Zn7S3Te4 in Imm2 was studied in DFT (r2SCAN) (remark: without LO-TO splitting), where its highest optical phonon frequency at Γ equals 322 cm^-1.

Within DFT (PBEsol), K2LaYO4 in P2/m (+2.25% shear strain between [010] and [001]) (remark: without LO-TO splitting) is found to have a highest optical phonon frequency at Γ of 479 cm^-1.

Ba₂Cu₃O₆Sr in #12 (+1.6% biaxial strain in the (100) plane) was studied in PET-OMAD-S (machine-learned potential) (remark: without LO-TO splitting), where its highest optical phonon frequency at Γ equals 420 cm^-1.

In the lab, S2Sn (P-3m1) shows a highest zone-centre phonon of 339 cm⁻¹ (single crystal, room-temperature far-infrared reflectivity). S₂Sn in #137 was studied in r2SCAN+D3(BJ) (remark: without LO-TO splitting), where its highest optical phonon frequency at Γ equals 389 cm^-1.

In experiments on unstrained Si3N4 (P63/m), the highest zone-centre phonon is 1047 cm⁻¹ (Raman). gamma-Si3N4 in Fd-3m (+1.8% shear strain between [001] and [110]) was studied in DFT (r2SCAN) (remark: without LO-TO splitting), where its highest optical phonon frequency at Γ equals 982 cm^-1.

MgScZr in #107 was studied in DFT (r2SCAN) (remark: without LO-TO splitting), where its highest optical phonon frequency at Γ equals 240 cm^-1.

In experiments on unstrained KNbO3 (R3m), the highest zone-centre phonon is 600 cm⁻¹ (A1(TO) frequency). Within DFT (r2SCAN), rhombohedral KNbO3 in R3m (-2% biaxial strain in the (11-20) plane) (remark: without LO-TO splitting) is found to have a highest optical phonon frequency at Γ of 579 cm^-1.

Within DFT (PBEsol), Cu3Au-type InMg₃ (remark: without LO-TO splitting) is found to have a highest optical phonon frequency at Γ of 241 cm^-1.

ordered CsAcSe₀.₅S₁.₅ in #6 was studied in DFT (r2SCAN) (remark: without LO-TO splitting), where its highest optical phonon frequency at Γ equals 230 cm^-1.

Within DFT (r2SCAN), Al₄SrY in #216 (-1% biaxial strain in the (110) plane) (remark: without LO-TO splitting) is found to have a highest optical phonon frequency at Γ of 356 cm^-1.

Al₅CuY₃ in #189 was studied in PET-MAD-S 1.6 (machine-learned potential) (remark: without LO-TO splitting), where its highest optical phonon frequency at Γ equals 301 cm^-1.

CsMgN₃O₆ in #146 was studied in r2SCAN+D4 (remark: without LO-TO splitting), where its highest optical phonon frequency at Γ equals 1421 cm^-1.

N₂OTi₂ in #36 was studied in DFT (r2SCAN) (remark: without LO-TO splitting), where its highest optical phonon frequency at Γ equals 880 cm^-1.

Within DFT (r2SCAN), PdPt₃Zn₄ in #123 (on the lattice of PdAu3Zn4) (remark: without LO-TO splitting) is found to have a highest optical phonon frequency at Γ of 169 cm^-1.

As₂B₃InSb₂ in #160 was studied in DFT (r2SCAN) (remark: without LO-TO splitting), where its highest optical phonon frequency at Γ equals 628 cm^-1.

Within hybrid DFT (HSE06), BaMg2In2 in I4/mmm (on the lattice of BaMg2Au2) (remark: without LO-TO splitting) is found to have a highest optical phonon frequency at Γ of 262 cm^-1.